Calculated properties

| formula | symmetry | system | experiment | theory | remark | result |
|---|---|---|---|---|---|---|
| AlB4N4P | Cm, monoclinic | at 2.5 GPa | - | HSE06@PBE | - | calculated lowest direct band-gap energy E_dir 2.183 eV |
| Cs2AgYCl6 | Fm-3m, cubic | - | a = 10.693 Å (elpasolite (cubic K2NaAlF6 type), powder X-ray diffraction) | GGA-PBEsol | - | ρ_calc 3.798 g/cm3; average distance from each atom to its closest neighbor 2.839 angstrom; a 10.57 angstrom; mean bond length between the Ag site and its 6 nearest neighbours 2.680 angstrom |
| Al2B2N3P | P3m1 | - | - | TPSS | - | average DOS within approximately ±0.4 eV of the Fermi level 0.129 states/eV per atom |
| ordered Hg0.5Cd0.5S | P3m1, trigonal | - | - | SevenNet-l3i5+D3(BJ) (machine-learned potential) | - | GH 12.37 GPa; VRH-averaged elastic modulus E 34.63 GPa; elastic modulus C11 75.09 GPa; elastic modulus C12 52.46 GPa; elastic modulus C13 43.98 GPa; elastic modulus C33 83.89 GPa |
| NbSbBr | P3m1 | +0.5% biaxial strain in the (0001) plane | - | vdW-DF-cx | - | average DOS within approximately ±0.2 eV of the Fermi level 0.748 states/eV per atom; average electron speed at the Fermi level 3.341 10⁵ m/s; energy difference ΔE with respect to the unstrained lattice 0.711 meV atom⁻¹; mean in-plane normal stress in the tension-positive convention 0.705 GPa |
| Sn3S4Se2 | - | nanosheet | - | GLLB-SC | doubtful | average electron effective mass 0.37 m0 |
| C2Si3 | R3m | - | - | GGA-PBE | - | cell volume per atom 11.8 A^3/atom |
| Na2MnO3 | C2/m, monoclinic | - | - | GGA-PBE | not the ground state | cell volume per atom 10.7 A^3/atom |
| KNa2AsO4 | I-42m, tetragonal | on the lattice of KAg2AsO4 | - | PBE+D3(BJ) | - | harmonic mean of the directional hole effective masses 4.021 m0 |
| ordered AgCl0.5Br0.5 | P3m1, trigonal | - | - | GFN1-xTB (tight binding) | - | cell volume per atom 29.6 A^3/atom |
| NiNbS4 | P-6m2, hexagonal | - | - | PET-OMat-S (machine-learned potential) | doubtful: it includes the strain energy of another functional's geometry | E_f -0.55 eV atom⁻¹ |
| Pb3Ge2Si | P3m1, trigonal | at 1 GPa | - | LDA | - | average DOS within approximately ±0.2 eV of the Fermi level 0.080 states/eV per atom |
| TiWTe8 | P422, tetragonal | -2.4% biaxial strain in the (001) plane | - | GGA-PBEsol | - | mean in-plane normal stress in the tension-positive convention -3.233 GPa |
| PdPtGe2 | P4mm, tetragonal | - | - | MACE-MPA-0 (machine-learned potential) | - | E_f -0.38 eV atom⁻¹ |
| VSnS4 | C2/m, monoclinic | +1.6% uniaxial strain along [001] | - | PBE+D3(BJ) | - | a 12.41 angstrom; cell length b 3.438 angstrom; c-axis lattice parameter 6.364 angstrom; ρ_calc 4.210 g/cm3; average distance from each atom to its closest neighbor 2.411 angstrom; shortest center-to-vertex distance in the V coordination polyhedron 2.370 angstrom |
| VW2SiGe5 | Cm, monoclinic | - | - | r2SCAN+SOC | doubtful: it includes the strain energy of another functional's geometry | E_f 0.01 eV atom⁻¹ |
| Cd3SeTe2 | I-4m2, tetragonal | - | - | LDA | - | E_f -0.35 eV atom⁻¹ |
| WMoIrPt | Pmm2, orthorhombic | - | - | GGA-PBEsol | - | cell volume per atom 14.8 A^3/atom |
| MgGd2Ge2 | P4/mbm, tetragonal | +1.5% uniaxial strain along [001] | unstrained MgGd2Ge2 (P4/mbm): volume 22.77 Å³/atom (diffraction) | GGA-PBE | - | cell volume per atom 23.3 A^3/atom |
| rutile HfO2 | - | - | HfO2 (phase not stated): Poisson's ratio 0.2 | GGA-PBE | - | elastic modulus C33 466.4 GPa; elastic modulus C44 104.2 GPa; Hill-averaged Poisson ratio 0.289 |
| SnO | - | sheet, +1% biaxial strain in its plane | - | GGA-PBE | - | electron affinity χ 2.83 eV |
| TiSi2O6 | C222, orthorhombic | +3% shear strain between [001] and [100] | - | LDA | - | calculated lowest direct band-gap energy E_dir 4.247 eV |
| cubic perovskite PbSnO3 | - | at 2 GPa | PbSnO3 (Fd-3m) at ambient pressure: volume 15.39 Å³/atom (diffraction) | PET-OMat-S (machine-learned potential) | - | cell volume per atom 13.9 A^3/atom |
| ordered In0.75Al0.25P | Pmm2, orthorhombic | on the lattice of In3AlAs4 | - | PET-OMAD-S+D3(BJ) (machine-learned potential) | - | GH 32.09 GPa; VRH-averaged elastic modulus E 77.84 GPa; Hill-averaged Poisson ratio 0.213; aggregate compressional wave velocity VP 4.713 km s⁻¹; polycrystalline shear wave velocity 2.847 km s⁻¹; Debye temperature from elastic wave velocities 316.4 K |